[WC] GeMgN2 (I-42d): calculated E_g (direct) = 2.663 eV [observed: GeMgN2 (Pna21): band gap 4.28 eV (film, optical transmittance)]
[DD-r2SCANH] Ga2In2SSe3 (Pm), -2% biaxial strain in the (001) plane: calculated E_g (direct) = 2.247 eV